Simulation summary

(100) MgNiO3 surface [Pnma], film thickness 10.2 Å | r2SCAN+rVV10 | conduction band minimum below the vacuum level: 6.42 eV
Ba3Sr2Ca [Cmmm] | PET-OMAD-S (machine-learned potential) (remark: without LO-TO splitting) | highest optical phonon frequency at Γ: 121 1/cm
B4N3P [Amm2], C substituting for P, 1/8 substitution | r2SCAN meta-GGA | unit cell dimension a: 2.685 angstrom | lattice parameter b: 5.488 angstrom | c-axis lattice parameter: 7.774 angstrom | average distance from the dopant site to its 4 nearest neighbors: 1.583 angstrom | ΔV_atom/V_atom: -2.542 %
GeBi4Te7 [P-3m1] | HSE06 hybrid DFT | calculated widest DOS gap near the Fermi level EF: 0.903 eV | calculated ε(lowest unoccupied) − ε(highest occupied): 0.903 eV [observed: band gap 0.21 eV (electrical resistivity)]
(001) YGeBi surface [Cmcm], film thickness 8.3 Å | HSE06 hybrid DFT | calculated band gap: 0.00 eV
Rb2NaMnF6, (100) film, about 12 Å thick, with Cl for the outermost F | DFT (PBEsol) | total magnetic moment per atom: 0.40 μ_B/atom
Mg2AuAg [Fm-3m] | SCAN+rVV10 | DOS near EF (about ±0.4 eV): 0.262 states/eV per atom
Zn5HgS6 [P1] | rVV10 | electron effective mass m*: 0.14 m0
Cd4Hg3Te7 [R3m] | HSE06 hybrid DFT | calculated widest DOS gap near the Fermi level EF: 0.597 eV | calculated ε(lowest unoccupied) − ε(highest occupied): 0.597 eV
CaAu2Zn2Ga2 [R-3m] | r2SCAN meta-GGA | DOS near EF (about ±0.4 eV): 0.346 states/eV per atom
PdSiS3 [C2/m], Au substituting for Pd, 1 in 6 | rVV10 (remark: doubtful: the moment doesn't fit the electron count, so bands are partly filled on this k-mesh) | net μ_spin per cell: 0.777 μB | largest atomic spin magnetic moment: 0.236 μB
silver aluminium sulfide [P3m1], Ge substituting for Al, 5.56% Ge substitution | r2SCAN meta-GGA | calculated widest DOS gap near the Fermi level EF: 0.995 eV | calculated ε(lowest unoccupied) − ε(highest occupied): 0.000 eV [observed: undoped AgAlS2 (I-42d): band gap 3.13 eV (single crystal, room-temperature gap)]